First-principles data

crystal & symmetry & case & method & remark & result & observed \\
\hline
lanthanum iron oxide & Pm-3m & - & vdW-DF2 & doubtful: it includes the strain energy of another functional's geometry & enthalpy of formation -2.64 eV/atom & LaFeO3 (Pnma): formation enthalpy = -1374 kJ/mol (298 K) \\
thallium monofluoride & Cmcm & - & DFT (LDA) & - & enthalpy of formation -1.74 eV/atom & TlF (Pbcm): formation enthalpy = -324.7 kJ/mol, or -1.683 eV/atom (298 K) \\
rock-salt zinc monoxide & Fm-3m & - & PET-OMat-S (machine-learned potential) & - & bulk modulus K 160 GPa & bulk modulus = 202.5 GPa (powder, 300 K, high-pressure X-ray diffraction) \\
CaCdP & C2/m & - & DFT-PBEsol & - & polycrystalline longitudinal sound velocity 4.702 km/s; v$_{t}$ (polycrystal) 2.608 km/s; Debye temperature derived from elastic moduli 302.5 K & - \\
MoAl$_{5}$ & P6$_{3}$22 & - & BLYP & - & volume 16.0 Å³ per atom & volume = 15.43 Å³/atom (diffraction) \\
Nb$_{2}$WAl & P4/mmm & - & DFT-r2SCAN & - & enthalpy of formation -0.15 eV/atom & - \\
WIr$_{2}$ & C2/m & - & DFT-r2SCAN & - & volume 14.7 Å³ per atom & - \\
Cd4CoCu3 & P4/mmm & - & PET-OMat-S (machine-learned potential) & - & shear modulus (VRH average) 25.39 GPa; modulus of elasticity (Hill average) 69.59 GPa; C11 146.8 GPa; C12 33.51 GPa; C13 87.06 GPa; C33 96.68 GPa & - \\
Zr$_{6}$GeBi$_{2}$ & P-6 & - & DFT-r2SCAN & - & near-Fermi-level density of states (DOS, window half-width ≈ 0.4 eV) 0.636 states/eV per atom & - \\
wurtzite gallium monophosphide & P6$_{3}$mc & - & DFT-r2SCAN & - & bulk modulus K 89 GPa & GaP (cubic, F-43m): bulk modulus = 89 GPa \\
Ba$_{2}$MgCu$_{3}$Sb$_{2}$P$_{2}$ & Pm & superlattice with a 2 + 2 repeat & DFT-PBEsol & - & volume 21.3 Å³ per atom & - \\
InGaSe$_{2}$ & - & free-standing 2D crystal, parallel-stacked bilayer, Se on top of Se & r²SCAN+D3(BJ) & doubtful & electron affinity (EA) 4.07 eV & - \\
OsMnSn$_{4}$ & I422 & - & SevenNet-0 (machine-learned potential) & - & shear modulus (VRH average) 9.34 GPa; modulus of elasticity (Hill average) 26.89 GPa; C11 102.6 GPa; C12 57.27 GPa; C13 67.35 GPa; C33 80.62 GPa & - \\
Fe$_{2}$PtPdSiGe & P4mm & superlattice with a 1 + 1 repeat & PBEsol+DMFT & - & largest paramagnetic-state d-shell local moment at long times 1.506 μB; max. d-shell μ$_{inst}$ 2.136 μB; quasiparticle mass enhancement 3.354 & - \\
Ba$_{2}$PtAu & R3m & - & r²SCAN+SOC & - & volume 40.2 Å³ per atom & - \\
HfGa$_{2}$ & P6/mmm & - & DFT-PBEsol & - & volume 16.9 Å³ per atom & HfGa2 (I41/amd): volume = 17.36 Å³/atom (diffraction) \\